Calculated properties

hexagonal UIr3B2 (P6/mmm), under uniaxial strain of +1.5% in the [0001] direction by PBEsol+SOC => magnetic moment 0.3 μB/atom
Ti4S6TeSe (P1) by r2SCAN+D3(BJ) => volume 21 Å³/atom
orthorhombic Fe3PtPd2Ni2 (Amm2), biaxially strained by -1% in the (010) plane by DFT (PBEsol) => lattice constant a 2.605 Å, lattice constant b 14.92 Å, lattice constant c 5.140 Å, density 11.51 g/cm³, mean distance to the nearest neighbour 2.510 Å, shortest distance from Fe to its first shell of neighbours 2.439 Å
trigonal NbW3Se7Te (P3m1), uniaxially strained by +3% along [1-100], zero transverse strain by r2SCAN+D3(BJ) => density of states within about 0.4 eV of the Fermi level 0.235 states/eV per atom, energy relative to the unstrained cell 9.431 meV/atom, uniaxial stress, positive in tension 4.713 GPa
rhombohedral Sr4Se3 (R-3m) by r2SCAN meta-GGA => density of states within about 0.2 eV of the Fermi level 0.195 states/eV per atom, shear modulus (Hill average) 19.08 GPa, Young's modulus (Hill average) 48.15 GPa, elastic constant C11 61.48 GPa, elastic constant C12 20.08 GPa, elastic constant C13 19.00 GPa
orthorhombic ordered MgS0.6Te0.4 (Immm) by DFT (PBEsol) => formation energy -1.2 eV/atom
trigonal ordered PbI1.5Br0.5 (P-3m1), lattice parameters set to Ba2I3Br values by r2SCAN meta-GGA => computed smallest direct gap 1.650 eV
orthorhombic Pd4ZnAg2 (Immm) by r2SCAN meta-GGA => formation energy -0.2 eV/atom
orthorhombic ordered Cd0.2Hg0.6Mg0.2Se (Imm2) by r2SCAN meta-GGA => volume 29 Å³/atom
monoclinic ordered Sn0.25Si0.75O2 (C2), biaxially strained by +4.5% in the (001) plane by r2SCAN meta-GGA => mean in-plane stress, positive in tension 0.989 GPa
tetragonal NaLiMoO4 (I-4) by DD-RSH-CAM => computed band gap 9.0 eV
rhombohedral Pb3BeS2Se2 (R3m) by HSE06 hybrid DFT (remark: doubtful: it includes the strain energy of another functional's geometry) => formation energy -0.4 eV/atom
hexagonal CaZnSi (P-6m2) by SCAN+rVV10 => formation energy -0.5 eV/atom
TiZr3Co4 (Pmmm) by MACE-MPA-0 (machine-learned potential) => lowest optical phonon at the zone centre (negative if imaginary) -26.61 cm⁻¹
trigonal Mo2ZrS3Te3 (P3m1) by SG4 (remark: doubtful) => density of states within about 0.2 eV of the Fermi level 0.358 states/eV per atom
MgCdHgS3 (C2221) by SG4 => elastic Debye temperature 210.0 K
rhombohedral Pb3CdTe4 (R-3m) by optPBE-vdW => computed band gap 0.4 eV
monoclinic Cu2SiSe3 (Cc), biaxially strained by -0.8% in the (010) plane by r2SCAN meta-GGA => lattice constant a 6.624 Å, lattice constant b 11.80 Å, lattice constant c 6.627 Å, density 5.300 g/cm³, mean distance to the nearest neighbour 2.317 Å, shortest distance from Cu to its first shell of neighbours 2.377 Å [expt.: Cu2SiSe3 (Cc): a = 6.669, b = 11.797, c = 6.633 Å (single crystal, single-crystal X-ray diffraction, on the paper's own axes); unstrained Cu2SiSe3 (β, monoclinic, Cc): density 5.15 g/cm³]
monoclinic InSbS2 (C2/m) by r2SCAN meta-GGA => mean distance from the Sb site to its 2 nearest neighbours 2.719 Å
orthorhombic ScAl2N3 (Amm2) by PET-OMAD-S (machine-learned potential) (remark: without LO-TO splitting) => highest zone-center phonon 827 cm-1
9R-BaSiO3 by BLYP => shear modulus (Hill average) 81.68 GPa, Young's modulus (Hill average) 201.0 GPa, elastic constant C11 244.1 GPa, elastic constant C12 85.22 GPa, elastic constant C13 27.67 GPa
hexagonal Sc3RuIr2Al3 (P-62m), under uniaxial strain of -1.2% in the [0001] direction by DFT (PBEsol) => volume 16 Å³/atom
orthorhombic CH4N2O (P2_12_12), under an applied pressure of 2 GPa by rVV10 (remark: doubtful) => volume 7 Å³/atom
monoclinic Pt5Cu7 (Cm) by r2SCAN meta-GGA => shortest distance from Pt to its first shell of neighbours 2.559 Å, longest distance from Pt to its first shell of neighbours 2.796 Å
monoclinic ordered In0.75Al0.25P0.5Sb0.5 (C2) by PET-MAD-S 1.6+D3(BJ) (machine-learned potential) => longitudinal speed of sound in a polycrystal 4.275 km/s, transverse speed of sound in a polycrystal 2.275 km/s, elastic Debye temperature 248.6 K
orthorhombic Sr2Cu3O5 (Cmmm), biaxially strained by -1% in the (010) plane by HSE06 hybrid DFT => computed band gap 0.0 eV
trigonal LaGa2Si2 (P-3m1) by DFT (PBEsol) (remark: doubtful: two programs disagree under PBEsol) => volume 21 Å³/atom
orthorhombic Fe5Al3 (Cmmm), under uniaxial strain of +1.5% in the [001] direction by MEAM (force field) => energy relative to the unstrained cell 1.489 meV/atom, uniaxial stress, positive in tension 2.596 GPa
Pt2Cu4Al (R3m) by EAM (force field) => elastic constant C44 35.16 GPa, Poisson's ratio (Hill average) 0.380, longitudinal speed of sound in a polycrystal 4.033 km/s, transverse speed of sound in a polycrystal 1.776 km/s, elastic Debye temperature 250.7 K
trigonal LiGeBiSe3 (P3m1) by HSE06 hybrid DFT => computed smallest direct gap 1.375 eV, shear modulus (Hill average) 16.74 GPa, Young's modulus (Hill average) 43.98 GPa, elastic constant C11 85.94 GPa, elastic constant C12 28.91 GPa, elastic constant C13 20.97 GPa
rhombohedral NaScTe2 (R-3m) by HSE06 hybrid DFT => computed band gap 1.4 eV [expt.: band gap 1.2 eV (powder, optical absorption)]
tetragonal Ti3Cu4 (I4/mmm), under uniaxial strain of -1.5% in the [110] direction by SOGGA => magnetic moment 0.1 μB/atom